With r²SCAN, we obtain for a Ge-on-Sb substitution (GeSb) (next to 4 Al) in Al₂GaSb₃ [#119] (1 in every 15 substituted) a theoretical widest gap near the Fermi level of 0.975 eV and a theoretical gap between filled and empty levels of 0.000 eV.
With r2SCAN+rVV10, we obtain for alpha-CdO₄S(100) surface (13.0 Å thick film) an electron affinity of 4.31 eV.
Calculations on LiNOSi(100) surface [#29] (5.2 Å thick film) with PBEsol yield an electron affinity of 2.41 eV.
With PBEsol, we obtain for a neutral vacant Si site (VSi) (site 1 of 2) in ordered Ge₀.₅Si₂.₅N₄ [#82] (28-site supercell, all Δμ = 0 relative to the elemental phases) (remark: doubtful: it includes the strain energy of another functional's geometry) a formation energy of 10.51 eV.
Calculations on ordered RuGa₀.₅Al₀.₅ [#123] with PET-OMAD-S (machine-learned potential) yield a shear modulus (Hill average) of 94.93 GPa, a Young's modulus (Hill average) of 247.0 GPa, an elastic constant C11 of 299.1 GPa, an elastic constant C12 of 160.3 GPa, an elastic constant C13 of 161.4 GPa and an elastic constant C33 of 297.3 GPa.
With GFN1-xTB (tight binding), we obtain for AlGa7P2As6 [Cm] a shear modulus (Hill average) of 28.53 GPa, a Young's modulus (Hill average) of 73.67 GPa, a highest zone-centre vibration of the computed cell of 359.0 cm⁻¹ and an energy of mixing from Ga4PAs3 and Al4PAs3 in the Amm2 structure of -13.59 meV/atom.
When AlN (P63mc) is measured, the electron affinity is 1.9 eV. Calculations on wurtzite AlN(112̄0) surface [#186] (9.4 Å thick film) with LAK yield an electron affinity of 2.58 eV.
When In0.5Ga0.5P (alloy, F-43m) is measured, the band gap is 1.9 eV (295 K). With HSE06@PBE, we obtain for CuAu-ordered In₀.₅Ga₀.₅P a theoretical band gap of 1.74 eV.
With r²SCAN, we obtain for a neutral vacant O site (VO) in a sheet of OTl₂ (supercell size: 36 atoms) an electron affinity of 3.75 eV.
With PBEsol, we obtain for a neutral Si-on-Ge antisite in Sn2GeSi5 [R3m] (32-atom cell) a density of states within about 0.4 eV of the Fermi level of 0.082 states/eV per atom.
Calculations on substitutional Ga (GaGe) in BC8 Ge (1 in every 32 substituted) with optB86b-vdW (remark: doubtful: it includes the strain energy of another functional's geometry) yield a substitution energy of -0.08 eV.
With SCAN, we obtain for CaCrO₆ReSr [#216] (remark: doubtful) a density of states within about 0.4 eV of the Fermi level of 0.219 states/eV per atom, a spin polarisation near the Fermi level of -99.96 % and a largest spin moment on one atom of 2.571 μB.
With HSE06@PBE, we obtain for an isolated sheet of MoSeTe [#156] (number of layers: 3) (remark: doubtful) an ionization potential of 5.08 eV.
Calculations on graphite (C) [P63/mmc] with SCAN yield a theoretical gap between filled and empty levels of 0.000 eV.
Calculations on a sheet of TiS3 [P21/m] (2 layers) with PET-OMAD-S+D3(BJ) (machine-learned potential) yield a cleavage energy of 0.70 J/m2.
Calculations on the (001) face of tetragonal chalcocite (Cu₂S) (7.8 Å thick film) with PBEsol+D3(BJ) (remark: doubtful: it includes the strain energy of another functional's geometry) yield a surface energy of 1.14 J/m2.